formula & symmetry & case & functional & remark & result & measured \\
\hline
cubic barium aluminum niobate & Fm-3m, No. 225 & - & DFT-PBE & doubtful & me* 0.96 mₑ & - \\
hafnium diselenide & - & nanosheet & DFT-HSE06 & - & electron affinity (EA) 4.76 eV & - \\
tetragonal NaGaF4 & I-4m2, No. 119 & - & PET-MAD-S 1.6 (machine-learned potential) & - & lowest Γ-point phonon frequency excluding acoustic modes (imaginary reported as negative) -106.0 1/cm & - \\
rhombohedral Si2C3 & R3m, No. 160 & - & DFT-PBEsol & - & calculated E_gap 0.00 eV & - \\
rhombohedral Hg2PCl & R3m, No. 160 & lattice parameters set to Hg2AsCl values & DFT-PBE & - & average DOS within approximately ±0.2 eV of the Fermi level 0.120 states/eV per atom & - \\
cubic SrCdDySbO6 & F-43m, No. 216 & - & MACE-MPA-0 (machine-learned potential) & - & lowest Γ-point phonon frequency excluding acoustic modes (imaginary reported as negative) -244.0 1/cm & - \\
hexagonal TiCrAlC & P-6m2, No. 187 & P3m1 ordered phase, 0% dissimilar pairs & DFT (LDA) & - & average DOS within approximately ±0.4 eV of the Fermi level 0.602 states/eV per atom & - \\
tetragonal ordered SrZr0.5Hf0.5O3 & I4/m, No. 87 & - & DFT-PBEsol & - & cell length a 5.726 angstrom; c-axis length 8.297 angstrom; crystal density 6.605 g/cc; mean nearest-neighbour distance 2.175 angstrom; minimum first-shell distance around O 2.068 angstrom; largest O–ligand distance in the first coordination shell 2.086 angstrom & - \\
monoclinic ordered PbZr0.5Hf0.5Se3 & Cm, No. 8 & - & DFT-PBEsol & - & calculated E_gap 0.81 eV & - \\
InAlN2 & Cm & +1.6% biaxial strain in the (001) plane & PBE+D3 & - & mh* (harmonic average over directions) 0.469 mₑ & - \\
orthorhombic SnZrGe2Se8 & Pmm2, No. 25 & - & PBE+D3(BJ) & - & largest Se–ligand distance in the first coordination shell 2.794 angstrom & - \\
cubic Mo6IrPt & Pm-3, No. 200 & - & PW91 & - & average DOS within approximately ±0.2 eV of the Fermi level 1.212 states/eV per atom & - \\
tetragonal Ba2ZrPbO6 & P4/mmm, No. 123 & -0.5% biaxial strain parallel to (110) & HSE06@PBE & - & calculated minimum direct energy gap 3.158 eV & - \\
ordered MoTe1.5S0.5 & - & nanosheet & Stillinger-Weber (force field) & - & lowest Γ-point phonon frequency excluding acoustic modes (imaginary reported as negative) 92.40 1/cm & - \\
cubic ordered Sc0.5Al0.5N & Fd-3m, No. 227 & - & DFT (LDA) & - & calculated E_gap 0.66 eV & - \\
rhombohedral GdYPt2Sb2 & R3m, No. 160 & - & PET-OMat-S (machine-learned potential) & - & modulus of rigidity (Hill average) 46.70 GPa; E_VRH 120.8 GPa; elastic stiffness coefficient c11 160.4 GPa; elastic stiffness coefficient c12 66.21 GPa; elastic stiffness coefficient c13 65.34 GPa; elastic stiffness coefficient c33 161.5 GPa & - \\
BaSrTi2O6 & Imm2 & +1.5% biaxial strain in the (001) plane & DFT-PBE & - & E(ε) − E(0) 5.250 meV per atom; mean in-plane stress (negative in compression) 4.465 GPa & - \\
tetragonal KMoO4 & I41/a, No. 88 & - & DFT-HSE06 & - & calculated E_gap 0.00 eV & - \\
monoclinic HfZr2GeO8 & Cm, No. 8 & - & rSCAN & doubtful: it includes the strain energy of another functional's geometry & enthalpy of formation -3.26 eV atom⁻¹ & - \\
ZrTi3O8 & P2 & +1.6% uniaxial strain along [001] & SCAN & - & me* 3.98 mₑ & - \\
NaCoSiO4 & Pnma & - & PBE+U & - & enthalpy of formation -2.24 eV atom⁻¹ & - \\
tetragonal Mo9PtRuCu & P4mm, No. 99 & - & MACE-MPA-0 (machine-learned potential) & - & lowest Γ-point phonon frequency excluding acoustic modes (imaginary reported as negative) 47.14 1/cm & - \\
rhombohedral ordered IrSi0.25Ge0.75 & R3, No. 146 & - & DFT-PBEsol & - & enthalpy of formation -0.29 eV atom⁻¹ & - \\
1T-SnSSe & - & - & r2SCAN+D3(BJ) & - & mh* (harmonic average over directions) 0.696 mₑ; modulus of rigidity (Hill average) 21.32 GPa; E_VRH 52.96 GPa; elastic stiffness coefficient c11 122.5 GPa; elastic stiffness coefficient c12 32.99 GPa & - \\
V2WTiO8 & Pm & - & DFT-PBE & - & total magnetic moment per atom 0.27 μ_B/atom & - \\
monoclinic TiSiC2 & Cm, No. 8 & pressure: 3 GPa & DFT-PBE & - & V/N 11.6 Å³ per atom & - \\
tetragonal niobium pentabromide & I4/m, No. 87 & - & DFT-r2SCAN & - & mh* (harmonic average over directions) 2.016 mₑ & - \\
monoclinic CoCuAl5 & Cm, No. 8 & +0.5% biaxial strain parallel to (010) & DFT-PBEsol & - & average DOS within approximately ±0.2 eV of the Fermi level 0.445 states/eV per atom; E(ε) − E(0) 0.167 meV per atom; mean in-plane stress (negative in compression) 0.647 GPa & - \\
ordered In0.5AlGa0.5Se3 & - & nanosheet, strained +2.4% along both in-plane axes & PET-OMat-S (machine-learned potential) & - & E(ε) − E(0) 9.204 meV per atom; average in-plane stress (tensile positive) 2.071 N/m & - \\
tetragonal Rb3NbO8 & I-42m, No. 121 & -1% biaxial strain parallel to (100) & MACE-MPA-0 (machine-learned potential) & - & E(ε) − E(0) 0.786 meV per atom; mean in-plane stress (negative in compression) -0.727 GPa & - \\
cubic PtFe & Pm-3m, No. 221 & lattice parameters set to NiFe values & DFT (LDA) & - & average DOS within approximately ±0.2 eV of the Fermi level 1.317 states/eV per atom; average Fermi velocity 4.126 10⁵ m/s; near-EF spin polarization -32.78 %; largest on-site spin moment 1.845 μB & unstrained PtFe (P4/mmm): ordered moment = 2.8 μB (for Fe) \\
orthorhombic ZrNbGe2 & Immm, No. 71 & - & PET-OMat-S (machine-learned potential) & - & V/N 18.3 Å³ per atom & - \\